Computed values

When strontium thioaluminate (space group Cccm) is calculated with r²SCAN, the E_form is -1.69 eV/atom. When DyLiS₂ (space group R3̄m) is calculated with r²SCAN, the E_form is -2.13 eV/atom. When YbAgS2 (space group I41/amd) is calculated with r²SCAN, the E_form is -1.38 eV/atom. When Pd16S7 (space group I-43m) is calculated with r²SCAN, the E_form is -0.32 eV/atom. Measurements on it find a formation enthalpy of -579 kJ/mol (give or take 0.016, at 298 K, by high-temperature mixing calorimetry). We ran r²SCAN on Li4Ca2MgSi2N6 (space group C2/m) and found that its E_form is -1.14 eV/atom. When Ag₃F₃MoO₃ (space group R3) is calculated with r²SCAN, the E_form is -1.57 eV/atom. When NaMnSi2O6 (space group C2/c) is calculated with r2SCAN+U, the E_form is -2.73 eV/atom. When As₂In₂Sr (space group P6₃/mmc) is calculated with r2SCAN+rVV10, the E_form is -0.80 eV/atom.